CdMgMo₆ (P4̄m2, #115), (2+2) SL
functional: BLYP
remark: doubtful: the average over energy may be far from the value at the Fermi level itself, and can even change the other way
density of electronic states g(E) within roughly 0.4 eV on either side of the Fermi level: 0.812 states/eV per atom

C54 TiSi₂ (Fddd, #70)
functional: GGA-PBEsol
mean atomic volume: 14 Å^3/atom
observed: volume = 14.14 Å³/atom (diffraction)